rubidium silver chromium sulfide (Rb2AgCrS4) (space group Fddd) / r2SCAN+rVV10 / mean atomic volume 27.2 A^3/atom
Li2Tl(CO3)(PO4) (space group P21/m) / r2SCAN / mean atomic volume 12.1 A^3/atom
bismuth selenide (Bi2Se3) (space group C2/m) / r2SCAN+rVV10 / mean atomic volume 28.8 A^3/atom; vs lab value: Bi2Se3 (R-3m): volume = 28.38 Å³/atom (diffraction)
intermetallic Sc4Pd2ZnGa (space group R-3m) / r2SCAN / mean atomic volume 18.3 A^3/atom
KS2AtO8 (space group C2/m) / r2SCAN / mean atomic volume 16.6 A^3/atom
Zr3Ni2Si4 (space group C2/m) / r2SCAN / mean atomic volume 15.3 A^3/atom
intermetallic La2Rh3Cu7 (space group P2/m) / r2SCAN / mean atomic volume 15.8 A^3/atom
strontium palladium platinum arsenide (Sr2Pd3PtAs4) (space group P-4m2) / r2SCAN / mean atomic volume 20.0 A^3/atom
strontium iridium nitride (Sr6IrN) (space group C2/m) / r2SCAN+rVV10 / mean atomic volume 37.4 A^3/atom
francium calcium aluminum fluoride (FrCaAlF6) (space group Imma) / r2SCAN / mean atomic volume 16.5 A^3/atom
La3Al5O12 (space group Ia-3d) / r2SCAN / mean atomic volume 11.9 A^3/atom
MnPt2 (space group I41/amd) / r2SCAN / mean atomic volume 14.9 A^3/atom
Na2Pd6P (space group Fm-3m) / r2SCAN / mean atomic volume 16.4 A^3/atom
CuV2P4O14 (space group P21/c) / r2SCAN+U / mean atomic volume 12.9 A^3/atom
mercury palladium oxide (HgPd3O6) (space group Cmmm) / r2SCAN / mean atomic volume 11.7 A^3/atom
intermetallic Ca2Ni3Al9 (space group Cmcm) / r2SCAN / mean atomic volume 15.8 A^3/atom
lanthanum copper germanide (La2CuGe2) (space group C2/m) / r2SCAN / mean atomic volume 23.9 A^3/atom
thallium calcium mercury fluoride (Tl3Ca2HgF9) (space group P-3m1) / r2SCAN / mean atomic volume 17.9 A^3/atom
lanthanum nickel iridium antimonide (La2Ni3IrSb4) (space group P-4m2) / r2SCAN / mean atomic volume 20.7 A^3/atom
CaCuO2 (space group P21/c) / r2SCAN / mean atomic volume 11.9 A^3/atom
intermetallic MgNi (space group Pm-3m) / r2SCAN / mean atomic volume 13.7 A^3/atom
intermetallic Rh5PtGa4 (space group P4/mmm) / r2SCAN / mean atomic volume 13.8 A^3/atom
zirconium iron sulfide (Zr6FeS2) (space group Pnnm) / r2SCAN / mean atomic volume 19.2 A^3/atom
Cs4CaNp3O12 (space group Im-3m) / r2SCAN / mean atomic volume 16.9 A^3/atom
niobium sulfide (Nb2S) (space group C2/m) / r2SCAN / mean atomic volume 17.7 A^3/atom
C6H18Cl2N2O2 (space group P-1) / r2SCAN+rVV10 / mean atomic volume 8.6 A^3/atom; vs lab value: volume = 9.00 Å³/atom (293 K, diffraction)
intermetallic Ta2NiPt (space group P4mm) / r2SCAN / mean atomic volume 15.5 A^3/atom
Gd3AsS5Cl2 (space group Cc) / r2SCAN / mean atomic volume 22.8 A^3/atom
intermetallic Zr2GaBi3 (space group P-4m2) / r2SCAN / mean atomic volume 24.5 A^3/atom
thallium thorium telluride (Tl2ThTe3) (space group C2/m) / r2SCAN+rVV10 / mean atomic volume 36.9 A^3/atom
(NH4)4(CO3)(HCO3)2·H2O (space group Fmm2) / r2SCAN+rVV10 / mean atomic volume 7.7 A^3/atom; vs lab value: volume = 8.10 Å³/atom (diffraction)
strontium zinc bismuth antimonide (Sr2ZnBiSb) (space group Cmc21) / r2SCAN+rVV10 / mean atomic volume 32.4 A^3/atom